Computed values

PET-OMat-S (machine-learned potential) predicts that a neutral Co_P center in cobalt phosphoselenide [P213, no. 198] (48-atom host supercell, chemical potentials taken from the elemental phases) has a defect formation energy of 2.82 eV.
r2SCAN+SOC gives the (100) facet of Y-Ta-Al compound YTaAl [P4/nmm, no. 129] (film thickness 4.1 Å) a work function of 3.43 eV.
r²SCAN gives Fe2S3N [Pm, no. 6] an energy of formation of -0.17 eV per atom.
rVV10 gives ZrTeS4 [C2/m, no. 12] a lowest optical phonon at the zone centre (negative if imaginary) of 30.81 cm⁻¹.
BEEF-vdW predicts that an In_Mo center in TiMoSi3C5 [P3m1, no. 156] (1 out of 4) (remark: doubtful: the average over energy may be far from the value at the Fermi level itself, and can even change the other way) has a density of states within about 0.4 eV of the Fermi level of 0.256 states/eV per atom.
r²SCAN gives the (100) facet of Ti-Au compound Ti3Au4 [I4/mmm, no. 139] (film thickness 8.4 Å) a density of states within about 0.2 eV of the Fermi level of 0.723 states/eV per atom, a spin polarisation near the Fermi level of 2.73 % and a largest spin moment on one atom of 1.436 μB.
As measured, SnO2 (P42/mnm) has a band gap of 3.8 eV (rutile, powder, UV-vis-NIR diffuse reflectance). mTASK gives rutile SnO2 [P42/mnm] a theoretical widest gap near the Fermi level of 2.748 eV and a theoretical gap between filled and empty levels of 2.748 eV.
HSE06 gives a (110)-oriented film of Rh-Ni compound Rh5Ni (film thickness ~8 Å, {100}-oriented with respect to the parent cubic axes, Pt in place of the outermost Ni) a theoretical band gap of 0.00 eV.
PBEsol gives a F_Cl center (14-fold site) in YH6Cu3O6Cl3 [P-3m1, no. 164] (1 out of 6) (remark: not the ground state) a net spin moment of the cell of 6 μB and a largest spin moment on one atom of 0.641 μB.
r²SCAN predicts that scandium(III) selenide [P21/m, no. 11] has a volume of 24.8 Å³ per atom.
r2SCAN0 gives a Ru_Mg center (site 1 of 2) in β-magnesium molybdate (1 out of 4) a theoretical gap between filled and empty levels of 3.544 eV.
r²SCAN predicts that a Tl_Hg center in Mg2HgSe3 (magnesium mercury selenide) [Cc, no. 9] (1 out of 6) has a lattice constant a of 7.399 Å, a lattice constant b of 12.82 Å, a lattice constant c of 7.423 Å, a mean distance from the doped site to its 4 nearest neighbours of 2.846 Å and a change in volume per atom of 1.298 %.
HSE06 predicts that MgIn2Po4 [I-42m] has a theoretical smallest direct gap of 0.529 eV.
r2SCAN+D3(BJ) gives Cu substituting for Ca in CaTeO4 [Pbcn] (1 in 8) a net spin moment of the cell of 1 μB and a largest spin moment on one atom of 0.712 μB.
r²SCAN predicts that a P_O center in rock-salt barium oxide [Fm-3m, no. 225] (1 out of 16) has a net spin moment of the cell of 1 μB.
Stillinger-Weber (force field) gives HgZn2S3 (mercury zinc sulfide) [P21, no. 4] a shear modulus (Hill average) of 24.71 GPa, a Young's modulus (Hill average) of 67.17 GPa, a Poisson's ratio (Hill average) of 0.359, a longitudinal speed of sound in a polycrystal of 4.517 km/s, a transverse speed of sound in a polycrystal of 2.119 km/s and an elastic Debye temperature of 255.4 K.